{"formula": "β-tin Si", "case": "point defect Hᵢ⁰, 32-atom cell", "xc": "GGA-PBE", "remark": "doubtful: the k-mesh, or the interpolation on it, may be too coarse", "electronic DOS in a window of about ±0.4 eV centered on the Fermi energy [states/eV per atom]": 0.384}
{"formula": "CdZnC4N4S4", "sg": "I-4", "case": "neutral C vacancy, 28-atom cell", "xc": "GGA-PBEsol", "average outward displacement of the defect's nearest neighbors [Å]": -0.301, "largest host-atom relaxation distance [Å]": 0.997}
{"formula": "shandite Rh₃Sn₂S₂", "sg": "R3̄m", "case": "point defect Bi_S, 1 in 8", "xc": "r²SCAN", "remark": "doubtful", "electronic DOS in a window of about ±0.4 eV centered on the Fermi energy [states/eV per atom]": 0.428}
{"formula": "Hf₃Sn₃N₈", "sg": "R3̄m", "case": "point defect Sb_Sn (6-fold site), 1 in 6", "xc": "PET-OMat-S (machine-learned potential)", "ΔE_sub [eV]": 0.73}
{"formula": "Bi3As5", "sg": "R3m", "case": "Ge substituting for As (next to 3 Bi), 20% Ge", "xc": "PBE+D3", "computed energy of the lowest unoccupied state relative to the highest occupied state [eV]": 0.000}
{"formula": "Hf2GeSi3N8", "sg": "Pm", "xc": "HSE06@PBE", "computed E_g [eV]": 3.55}
{"formula": "Ni₂Cu₅(100) surface", "sg": "C2/m", "case": "8.2 Å film", "xc": "GGA-PBEsol", "γ_surf [J/m2]": 2.11}
{"formula": "magnesioferrite (MgFe₂O₄)", "xc": "PBE+U", "remark": "not the ground state", "magnetization M [μB per atom]": 1.43, "observed": "saturation moment per atom = 0.157 μB (spinel, extrapolated to 0 K)"}
{"formula": "Pd", "case": "point defect V_Pd⁰, 27-atom cell, from the pure elements", "xc": "GFN1-xTB (tight binding)", "ΔE_f [eV]": 0.86, "observed": "Pd (fcc, Fm-3m): vacancy formation energy = 1.85 eV"}
{"formula": "ordered Ga₀.₂₅Al₀.₇₅N", "sg": "Pm", "case": "point defect Sc_Al (site 2 of 3), 16.7% Sc", "xc": "LDA", "computed widest DOS gap near the Fermi level E_F [eV]": 3.443, "computed energy of the lowest unoccupied state relative to the highest occupied state [eV]": 3.443, "observed": "Ga0.25Al0.75N (alloy, wurtzite, P63mc): band gap = 5.25 eV (film, 300 K, deep-UV photoluminescence)"}
{"formula": "InAs", "xc": "HSE03", "computed E_g [eV]": 0.00, "observed": "band gap = 0.36 eV (cubic, 300 K)"}
{"formula": "ordered AuAl₁.₂₅Ga₀.₇₅", "sg": "P4̄3m", "xc": "GGA-PBE", "density ρ [g/cm³]": 8.331, "⟨d_NN⟩ [Å]": 2.625, "a-axis lattice constant [Å]": 6.088, "average distance d_avg from Ga to the 4 nearest atoms [Å]": 2.647, "average distance d_avg from Al to the 4 nearest atoms [Å]": 2.630}